{"formula": "ScInSe3", "sg": "R3m", "case": "(11-20) surface", "xc": "r2SCAN+rVV10", "surface energy [J/m2]": 0.8}
{"formula": "TaW7", "sg": "P4/mmm", "case": "(312) surface", "xc": "r²SCAN", "work function [eV]": 4.2}
{"formula": "rhombohedral Ti4VC2N3", "sg": "R-3m", "xc": "r²SCAN", "formation energy [eV/atom]": -1.5}
{"formula": "monoclinic Cs3InO3", "sg": "P21/c", "xc": "HSE06", "volume [Å³/atom]": 26}
{"formula": "trigonal Mn2FeNi6Ir3", "sg": "P-3m1", "xc": "r²SCAN", "magnetic moment [μB/atom]": 1.2}
{"formula": "γ-brass Co2Zn11", "xc": "r²SCAN", "density [g/cm³]": 8.06, "energy above competing phases [meV/atom]": -5, "cohesive energy [eV/atom]": 2.04, "states at Fermi level [per eV per atom]": 0.26}
{"formula": "triclinic Sr13YCu27PdO28", "sg": "P1", "xc": "B3LYP", "calculated band gap [eV]": 2.7}
{"formula": "rhombohedral Y2Mg2B2N5Cl", "sg": "R-3m", "xc": "DD-r2SCANH with spin-orbit coupling", "excess of the least direct gap over the band gap by DD-r2SCANH [eV]": 0.49}
{"formula": "triclinic Cs2RuIr3SiAs3", "sg": "P1", "xc": "r²SCAN", "density [g/cm³]": 8.17, "cohesive energy [eV/atom]": 4.79, "states at Fermi level [per eV per atom]": 0.16}
{"formula": "monoclinic Hg4Zn3BeSe8", "sg": "C2", "xc": "r2SCAN+rVV10", "binding energy of a hydrogen-like donor [meV]": 4.1, "orbital radius of a hydrogen-like donor [Å]": 112.0, "static permittivity that screens a point charge": 15.6}
{"formula": "LiGaSi2O6", "sg": "C2/c", "lab value": "volume = 10.12 Å³/atom (298 K, diffraction)", "xc": "r²SCAN", "volume [Å³/atom]": 10}
{"formula": "triclinic LiGeSeS", "sg": "P-1", "xc": "HSE06", "calculated least direct gap [eV]": 2.40, "calculated band gap with spin-orbit coupling [eV]": 2.39}
{"formula": "Y2AcS4", "sg": "Cmcm", "case": "(023) surface", "xc": "r²SCAN", "work function [eV]": 3.4}
{"formula": "KBiSe2", "sg": "R-3m", "case": "(10-14) surface", "xc": "r2SCAN+rVV10", "semilocal ionisation energy [eV]": 4.89, "semilocal electron affinity [eV]": 3.41}
{"formula": "Ba5Sn2O9", "sg": "C2", "case": "(201) surface", "xc": "r²SCAN", "remark": "may be polar", "surface energy [J/m2]": 0.7}
{"formula": "monoclinic Sc3SbS6", "sg": "C2/m", "xc": "r²SCAN", "volume [Å³/atom]": 23}